Calculated properties

S2SnSr in R-3m, lattice fixed to that of SrPbS2 by DFT (r2SCAN) (remark: without LO-TO splitting) => highest optical phonon frequency at Γ 235 cm^-1
GeNi2O6 in C2/m by rVV10 (remark: without LO-TO splitting) => highest optical phonon frequency at Γ 611 cm^-1
BiLiRb2 in Cmcm by DFT (r2SCAN) (remark: without LO-TO splitting) => highest optical phonon frequency at Γ 412 cm^-1
GaAl5Sb6 in P3m1 by DFT (r2SCAN) (remark: without LO-TO splitting) => highest optical phonon frequency at Γ 332 cm^-1
FeGa2S4 in P-42m, lattice fixed to that of FeGa2Se4 by DFT-PBEsol (remark: without LO-TO splitting) => highest optical phonon frequency at Γ 300 cm^-1
TaNi6Sn in P4/mmm, +1% biaxial strain in the (110) plane by DFT-PBEsol (remark: without LO-TO splitting) => highest optical phonon frequency at Γ 256 cm^-1
GaSb-I, sheared by +1.2% between the [001] and [110] axes by DFT-PBEsol (remark: without LO-TO splitting) => highest optical phonon frequency at Γ 220 cm^-1; vs observed: GaSb (F-43m): highest zone-centre phonon 226 cm⁻¹ (by Raman scattering, on a bulk sample)
SnSiO4 in I-4 by DFT (r2SCAN) (remark: without LO-TO splitting) => highest optical phonon frequency at Γ 970 cm^-1
Heusler Cu2InY in Fm-3m by PET-OMAD-S (machine-learned potential) (remark: without LO-TO splitting) => highest optical phonon frequency at Γ 191 cm^-1
KAg2PSe4 in I-42m by optPBE-vdW (remark: without LO-TO splitting) => highest optical phonon frequency at Γ 374 cm^-1
LiScSe4Zn2 in I-42m by DFT-PBEsol (remark: without LO-TO splitting) => highest optical phonon frequency at Γ 355 cm^-1
Ge2Ni6Si in P-62m by PET-OMat-S (machine-learned potential) (remark: without LO-TO splitting) => highest optical phonon frequency at Γ 390 cm^-1
Ba2O6PbSn in C2/m, +2% [100] uniaxial strain by MACE-MPA-0 (machine-learned potential) (remark: without LO-TO splitting) => highest optical phonon frequency at Γ 626 cm^-1
CdCu2PbS2Se2 in C2 by PET-MAD-S 1.6 (machine-learned potential) (remark: without LO-TO splitting) => highest optical phonon frequency at Γ 283 cm^-1
AsBaO6Rh in P312 by DFT-PBEsol (remark: without LO-TO splitting) => highest optical phonon frequency at Γ 680 cm^-1
chalcopyrite BCuS2, +2.25% biaxial strain parallel to (100), zero out-of-plane strain by DFT-PBEsol (remark: without LO-TO splitting) => highest optical phonon frequency at Γ 623 cm^-1